First-principles data

gallium antimonide-I, at 4.5 GPa by PET-OMat-S (machine-learned potential) → mean lattice thermal conductivity at 300 K 25.31 W/(m K), mean lattice thermal conductivity at 300 K with a single isotope of each element 26.04 W/(m K) [experimental value: GaSb (zincblende, F-43m) at ambient pressure: thermal conductivity = 0.32 W/(cm K) (single crystal, 300 K)]
MgCu2SnSe4 (space group I-4, No. 82) by PBEsol → lowest optical phonon at the zone centre (negative if imaginary) 56.10 cm⁻¹
BaCuAg (space group Amm2, No. 38) by HSE06 → volume 28 Å³ per atom
hexagonal diamond tin (space group P63/mmc, No. 194) by GFN1-xTB (tight binding) (remark: without LO-TO splitting) → highest zone-center phonon frequency 224 cm⁻¹ [experimental value: Sn (beta-Sn, body-centred tetragonal, I41/amd): highest zone-centre phonon = 125.1 cm⁻¹ (300 K, Raman scattering)]
Mg2Cd2Hg2TeS5 (space group C2), +1.5% uniaxial strain along [010] by HSE06 → lattice constant a 5.932 Å, lattice constant b 17.92 Å, lattice constant c 5.931 Å, density 5.070 g/cm³, mean distance to the nearest neighbour 2.534 Å, shortest distance from Cd to its first shell of neighbours 2.534 Å
Mg2HfO4 (space group Imma, No. 74) by SCAN0 → calculated smallest direct gap 7.007 eV
RbCO3 (space group R-3c), -3.6% biaxial strain in the (11-20) plane by HSE06 → volume 20 Å³ per atom [experimental value: unstrained RbCO3 (P21/c): volume = 15.37 Å³/atom (diffraction)]
GeBiSe3 (space group R-3, No. 148) by rev-vdW-DF2 → volume 28 Å³ per atom